First-principles data

Task: estimate the r2SCAN result for LiPtAl2 (space group Fm-3m, No. 225).
Answer: volume 13.9 Å³ per atom
Experimentally, LiPtAl2 (Fm-3m) has a volume of 13.44 Å³/atom (diffraction).

Task: estimate the AM05 result for body-centered cubic Au.
Answer: volume 17.0 Å³ per atom
As measured, Au (Fm-3m) has a volume of 16.96 Å³/atom (diffraction).

Q: What does PBE+D3(BJ) give for NaAlGa (space group P4/nmm, No. 129)?
A: The volume is 21.0 Å³ per atom.

Q: What does rev-vdW-DF2 give for ScGe2SbSe5 (space group P3m1, No. 156) (-1.5% equibiaxial strain in (0001))?
A: The volume is 23.7 Å³ per atom.

Q: What does PET-OMat-S (machine-learned potential) give for YInGaAs3 (space group C2/m, No. 12)?
A: The volume is 23.1 Å³ per atom.

Task: estimate the rigid-ion Morse (force field) result for zircon-type ZrSiO4 (+3% equibiaxial strain in (100)).
Answer: volume 11.4 Å³ per atom
As measured, unstrained ZrSiO4 (I41/amd) has a volume of 10.88 Å³/atom (diffraction).

Task: estimate the LDA result for PbGe2C (space group P3m1) (at 2 GPa).
Answer: volume 18.1 Å³ per atom

Q: What does PBEsol give for TaTi3Si4 (space group Pmmm, No. 47)?
A: The volume is 14.5 Å³ per atom.

Q: What does PET-OMat-S (machine-learned potential) give for VO2 (space group Fm-3m) (at 6 GPa)?
A: The volume is 9.0 Å³ per atom.
In experiments on VO2 (P21/c) at ambient pressure, the volume is 9.84 Å³/atom (diffraction).

Q: What does LDA give for B4N3Sb (space group P-6m2, No. 187)?
A: The volume is 12.2 Å³ per atom.

Q: What does PET-MAD-S 1.6 (machine-learned potential) give for InAlAsSb (space group Pm, No. 6) (under uniaxial strain of +1.5% in the [100] direction)?
A: The volume is 28.9 Å³ per atom.

Q: What does PET-MAD-S 1.6 (machine-learned potential) give for Sr3Nb2S7 (space group C2/m, No. 12) (under 0.5 GPa pressure)?
A: The volume is 23.5 Å³ per atom.

Task: estimate the PET-OMAD-S (machine-learned potential) result for AgY3S3TeSe (space group P-6, No. 174).
Answer: volume 36.1 Å³ per atom

Task: estimate the PBEsol result for IrCu2Al (space group R3m) (at 2.5 GPa).
Answer: volume 12.5 Å³ per atom

Q: What does PET-OMat-S (machine-learned potential) give for Ni3Cu3Sn2 (space group Amm2, No. 38) (-4.5% equibiaxial strain in (001))?
A: The volume is 13.2 Å³ per atom.

Q: What does PBEsol give for NaTiO2 (space group R3m, No. 160)?
A: The volume is 10.5 Å³ per atom.

Task: estimate the GFN1-xTB (tight binding) result for CuPt-ordered In2PAs (space group R3m, No. 160) (under uniaxial strain of -0.5% in the [0001] direction).
Answer: volume 27.2 Å³ per atom

Q: What does MACE-MPA-0 (machine-learned potential) give for GaPb3 (space group P6_3/mmc, No. 194) (+3% equibiaxial strain in (0001))?
A: The volume is 29.7 Å³ per atom.

Task: estimate the PBE result for Sr2PbO4 (space group I4/mmm) (at 4 GPa) (remark: doubtful).
Answer: volume 16.1 Å³ per atom
When Sr2PbO4 (Pbam) at ambient pressure is measured, the volume is 15.47 Å³/atom (diffraction).

Q: What does PBEsol give for CaZn2P2 (space group P-3m1, No. 164) (-1% equibiaxial strain in (0001))?
A: The volume is 18.3 Å³ per atom.
When unstrained CaZn2P2 (P-3m1) is measured, the volume is 19.31 Å³/atom (diffraction).

Task: estimate the LDA+U result for WTeO6 (space group P4mm, No. 99).
Answer: volume 13.4 Å³ per atom

Task: estimate the PBEsol result for NbTaSi2 (space group Pmm2, No. 25).
Answer: volume 15.6 Å³ per atom

Task: estimate the RPBE result for RbCl (space group Pm-3m) (-1.2% biaxial strain in the (110) plane).
Answer: volume 35.8 Å³ per atom
As measured, unstrained RbCl (Fm-3m) has a volume of 35.60 Å³/atom (diffraction).

Q: What does PBEsol give for InNbO4 (space group Cmmm, No. 65)?
A: The volume is 12.3 Å³ per atom.
When InNbO4 (P2/c) is measured, the volume is 11.96 Å³/atom (diffraction).